Calculated properties

When Co6TiSiGe5 in P6mm is calculated with MACE-MPA-0 (machine-learned potential), the bulk modulus is 191 GPa.

When ZrZn3 in Pm-3m is calculated with WC, the bulk modulus is 111 GPa.

We ran PBE on CdS in P63mc (on the lattice of CdSe) and found that its bulk modulus is 27 GPa. Experiment gives unstrained CdS (P63mc) a bulk modulus of 62 GPa.

When Pb6SnS7 in R-3 is calculated with PBE, the bulk modulus is 53 GPa.

When In8PAs6Sb in Pmm2 is calculated with PET-OMAD-S (machine-learned potential), the bulk modulus is 52 GPa.

We ran LDA on alpha-tin and found that its bulk modulus is 46 GPa. Measurements on it find a bulk modulus of 43 GPa (diamond cubic (alpha)).

When aluminum in Fm-3m is calculated with PET-OMAD-S (machine-learned potential), the bulk modulus is 81 GPa. In the lab, Al (Fm-3m) shows a bulk modulus of 70 GPa.

We ran EAM (force field) on CoPtCuNi in P4mm and found that its bulk modulus is 167 GPa.

When Hf2PtNiSi4 in Pm is calculated with SevenNet-l3i5 (machine-learned potential), the bulk modulus is 101 GPa.

When LiBr in F-43m is calculated with SevenNet-0 (machine-learned potential), the bulk modulus is 21 GPa. Measurements on LiBr (NaCl structure, Fm-3m) find a bulk modulus of 23.8 GPa (298 K, adiabatic).

When Ti3SiC4 in P-43m is calculated with PET-OMat-S (machine-learned potential), the bulk modulus is 163 GPa.

When InGaS2 in P3m1 is calculated with PET-OMat-S+D3(BJ) (machine-learned potential), the bulk modulus is 33 GPa.

We ran MACE-MPA-0+D3(BJ) (machine-learned potential) on YSc4N5 in R-3m and found that its bulk modulus is 190 GPa.

When ScIn2AlO6 in P-6m2 is calculated with r2SCAN, the bulk modulus is 187 GPa.

When rock-salt ScSe in Fm-3m is calculated with PBE, the bulk modulus is 82 GPa.

We ran PBEsol on rock-salt mercury selenide and found that its bulk modulus is 73 GPa. Experimentally, HgSe (F-43m) has a bulk modulus of 53.8 GPa.

We ran PET-OMat-S (machine-learned potential) on MnVAs2 in P-3m1 and found that its bulk modulus is 103 GPa.

When AgCd2CCl in P4/mmm is calculated with PBE, the bulk modulus is 72 GPa.

When Ta3Nb3CN5 in Cm is calculated with MACE-MPA-0 (machine-learned potential), the bulk modulus is 332 GPa.

We ran PBEsol on GaAl3 in Cmmm and found that its bulk modulus is 75 GPa.

We ran PET-OMat-S (machine-learned potential) on PbGeSi4N8 in I-4 and found that its bulk modulus is 203 GPa.

We ran PBE+D3(BJ) on RePtS4 in P2/m and found that its bulk modulus is 62 GPa.

We ran r2SCAN on trigonal tellurium (remark: doubtful: it relaxed to a cell whose proportions differ from the given one's by over 8%) and found that its bulk modulus is 16 GPa. In experiments on it, the bulk modulus is 23 GPa (measurement temperature between 1 and 300 K).

We ran LDA on Cr6ZnGeC2 in P4/mmm and found that its bulk modulus is 262 GPa.